crystal & space group & functional & remark & cell volume per atom [Å^3/atom] & lab value \\
\hline
Hf₂PtSe₄Te₂ & #8 & HSE06+D3 & - & 25.7 & - \\
ScTi2Co3 & P4/mmm & PBEsol & - & 13.4 & - \\
Ta₂Mo₄RuIr & #47 & vdW-DF3-opt1 & - & 15.7 & - \\
Ta₂W₂VC₅ & #139 & r2SCAN & - & 10.4 & - \\
CaLa₃Pt₂ & #26 & PBEsol & - & 27.3 & - \\
Cs₂PbBrI₃ & #71 & PBEsol & - & 49.3 & - \\
Sr₄RhAu & #123 & r2SCAN & - & 34.4 & - \\
Ca₂PbBr₆ & #162 & PBEsol & - & 33.0 & - \\
ZrSSe & #31 & PET-OMat-S+D3(BJ) (machine-learned potential) & - & 23.5 & - \\
LiCa₅Zn₅Sn & #44 & AM05 & - & 22.1 & - \\
CrAl12 & Im-3 & MACE-MPA-0 (machine-learned potential) & - & 16.1 & - \\
LaAu₂ZnAl & #22 & MACE-MPA-0 (machine-learned potential) & - & 21.4 & - \\
Cd₂HgZnS₄ & #121 & MACE-MPA-0 (machine-learned potential) & - & 24.7 & - \\
rhombohedral BiAlO3 & R3c & SevenNet-0 (machine-learned potential) & - & 11.3 & - \\
SiC₂N₄ & #224 & PBEsol & - & 21.3 & - \\
VIr₅ & #65 & PBEsol & - & 13.8 & - \\
SnGe3S4Se4 & P222 & LDA & - & 25.4 & - \\
In₃Al₂AsSb₄ & #5 & PBEsol & - & 30.8 & - \\
Al3BP4 & Cm & r2SCAN & - & 18.1 & - \\
Pb₂Sn₂Te₃S & #123 & r2SCAN & - & 31.9 & - \\
Ta₂WAl & #123 & PBEsol & - & 16.5 & - \\
BeCdSnPbAs₄ & #5 & PBEsol & - & 25.5 & - \\
Hf₄PdCu & #123 & PET-MAD-S 1.6 (machine-learned potential) & - & 18.9 & - \\
MgAgInSeS2 & Cm & r2SCAN & - & 25.1 & - \\
Ni₉Hf₇Ti₂ & #8 & MACE-MPA-0 (machine-learned potential) & - & 15.7 & - \\
Hf₃Co₂PtGe₃ & #38 & SevenNet-l3i5 (machine-learned potential) & - & 15.8 & - \\
KNaRu₂O₆ & #15 & r2SCAN & not the ground state & 18.6 & - \\
Zn₂InMg & #2 & PET-OMAD-S (machine-learned potential) & - & 18.5 & - \\
In₅N₂As₂Sb & #8 & PET-MAD-S 1.6 (machine-learned potential) & - & 23.3 & - \\
Pd₃Ag & #221 & r2SCAN & - & 15.4 & - \\
Cs₂ThCl₆ & #225 & PBEsol & - & 34.0 & Cs2ThCl6 (P-3m1): volume = 33.68 Å³/atom (diffraction) \\
BaCa₂Sn & #63 & r2SCAN & - & 40.0 & - \\